DFT results

Task: estimate the r²SCAN+D3(BJ) result for ordered TiS0.8Se1.2 (#12).
Answer: density of states within about 0.4 eV of the Fermi energy 0.253 states/eV per atom

Q: What does BEEF-vdW give for AlMgAg2Sc4 (#166)?
A: The V/N is 21.1 Å^3/atom.

Task: estimate the r²SCAN+SOC result for PbIrNb (#216) (remark: doubtful: it includes the strain energy of another functional's geometry).
Answer: heat of formation -0.28 eV atom⁻¹

Q: What does HSE06 give for Ni4Co2Fe3Mn (#25) (remark: doubtful: it includes the strain energy of another functional's geometry)?
A: The heat of formation is -0.09 eV atom⁻¹.

Q: What does PBEsol give for Sc2CS (#115)?
A: The density of states within about 0.2 eV of the Fermi energy is 0.136 states/eV per atom, the stiffness matrix element C11 is 144.7 GPa, the stiffness matrix element C12 is 43.21 GPa, the stiffness matrix element C13 is 79.25 GPa, the stiffness matrix element C33 is 146.2 GPa and the stiffness matrix element C44 is 21.80 GPa.

Q: What does rVV10 give for C3H6MoN2O6 (#11) (at 1.5 GPa)?
A: The V/N is 9.9 Å^3/atom.
In the lab, C3H6MoN2O6 (P21/m) at ambient pressure shows a volume of 10.82 Å³/atom (173 K, diffraction).

Task: estimate the MACE-MPA-0 (machine-learned potential) result for Mn3FeRu12 (Im-3m) (remark: without LO-TO splitting).
Answer: maximum zone-center phonon frequency (no LO-TO splitting) 189 cm-1

Q: What does PBEsol give for Nb3Mo2Ru (Cmmm) (-1.5% biaxial strain in the (001) plane)?
A: The V/N is 15.7 Å^3/atom.

Q: What does HSE06 give for Nb4Pb2Ba3O15 (#156)?
A: The volumetric mass density is 7.119 g/cc, the ⟨dNN⟩ is 2.061 angstrom, the unit cell dimension a is 5.754 angstrom and the c lattice constant is 11.70 angstrom.

Q: What does LDA give for K2VFCl4 (P4/mmm)?
A: The total magnetic moment per atom is 0.25 μB/atom.

Q: What does HSE06 give for InSn2AgTe4 (#10) (-1.5% biaxial strain in the (100) plane)?
A: The density of states within about 0.2 eV of the Fermi energy is 0.344 states/eV per atom.

Q: What does optB88-vdW give for ordered Hf0.5Zr0.5Fe2 (#164)?
A: The total magnetic moment per atom is 1.05 μB/atom.

Task: estimate the PBEsol result for ZnSnPbTe3 (#107).
Answer: density of states within about 0.2 eV of the Fermi energy 0.185 states/eV per atom

Task: estimate the PET-OMAD-S (machine-learned potential) result for Ga5Al3PSb7 (Pmm2).
Answer: V/N 27.5 Å^3/atom

Q: What does HSE03 give for W3Pd2 (I4/mmm) (on the lattice of Nb3Pd2)?
A: The calculated E_gap is 0.00 eV.

Task: estimate the MACE-MPA-0 (machine-learned potential) result for 27H-SiC (P3m1) (-0.5% uniaxial strain along [11-20]).
Answer: V/N 10.5 Å^3/atom
As measured, unstrained SiC (R3m) has a volume of 10.33 Å³/atom (diffraction).

Task: estimate the N12 result for Pt5Fe (#65) (spins alternating (010) planes).
Answer: total magnetic moment per atom 0.00 μB/atom

Q: What does r²SCAN+SOC give for Lu3CAs (#63)?
A: The heat of formation is -0.97 eV atom⁻¹.

Q: What does MACE-MPA-0 (machine-learned potential) give for CdRbSbCl6 (#149) (+1.2% biaxial strain in the (0001) plane)?
A: The V/N is 35.1 Å^3/atom.

Task: estimate the HSE06 result for Al2Rh3Pt3 (#47).
Answer: density of states within about 0.2 eV of the Fermi energy 0.449 states/eV per atom

Q: What does PBEsol give for PdCo4Fe3 (#6) (+1.5% biaxial strain in the (001) plane, other dimensions held)?
A: The total magnetic moment per atom is 1.89 μB/atom.

Q: What does HISS give for Al5Co4Ru (#123)?
A: The calculated E_gap is 0.00 eV.

Q: What does PET-MAD-S 1.6 (machine-learned potential) give for Hf6SnBi2 (P-6)?
A: The total energy minus that of the P-62m configuration in which 50% of pairs are unlike is 24.62 meV atom⁻¹.

Task: estimate the MACE-MPA-0 (machine-learned potential) result for BiY3O6 (#148).
Answer: lowest optical phonon frequency at Γ (imaginary shown as negative) 54.81 cm-1

Q: What does r²SCAN give for Ge2TiSiO8 (#47)?
A: The hole conductivity effective mass (directional harmonic mean) is 1.540 m₀, the GH is 149.9 GPa, the aggregate Young's modulus Y (VRH) is 376.9 GPa, the ν (Hill average) is 0.257 and the longitudinal acoustic velocity (polycrystalline average) is 9.373 km s⁻¹.

Task: estimate the HSE06 result for VMoSiC3 (P3m1).
Answer: density of states within about 0.2 eV of the Fermi energy 0.313 states/eV per atom

Task: estimate the HSE06 result for Zn3Hg2MgTe6 (#156) (-3.6% biaxial strain in the (10-10) plane, other dimensions held).
Answer: ⟨dNN⟩ 2.647 angstrom, minimum distance from Hg to its nearest neighbors 2.741 angstrom and distance from Hg to its farthest first-shell neighbor 2.749 angstrom

Task: estimate the TASK result for chalcopyrite MgSiAs2 (I-42d) (+0.75% shear strain between [100] and [001]).
Answer: E_onset (α = 10 μm⁻¹) 3.337 eV, R at 589 nm 23.71 %, optical constant n at 589 nm 2.898, k (589 nm) 0.000, optical constant n at 193 nm 1.894 and k (193 nm) 2.459

Q: What does HSE06 give for Cd3Zn2Te5 (Cm) (+0.8% biaxial strain in the (100) plane) (remark: doubtful: the k-mesh, or the interpolation on it, may be too coarse)?
A: The calculated lowest direct bandgap is 1.659 eV.
In the lab, Zn0.40Cd0.60Te (alloy, F-43m) shows a band gap of 1.84 eV (film, 4.5 K, exciton photoluminescence plus binding energy).

Task: estimate the PET-OMat-S (machine-learned potential) result for Cu3FeMg2 (#166) (remark: not the ground state).
Answer: GH 38.55 GPa, aggregate Young's modulus Y (VRH) 101.0 GPa, stiffness matrix element C11 144.1 GPa, stiffness matrix element C12 56.23 GPa, stiffness matrix element C13 60.69 GPa and stiffness matrix element C33 158.7 GPa

Task: estimate the SCAN result for SnCdMg4S6 (#10).
Answer: V/N 19.1 Å^3/atom

Q: What does HSE06 give for Mo2InCsO8 (#164) (+1.2% uniaxial strain along [11-20])?
A: The unit cell dimension a is 5.874 angstrom, the c lattice constant is 8.270 angstrom, the volumetric mass density is 3.783 g/cc, the ⟨dNN⟩ is 1.909 angstrom, the minimum distance from Cs to its nearest neighbors is 3.323 angstrom and the distance from Cs to its farthest first-shell neighbor is 3.481 angstrom.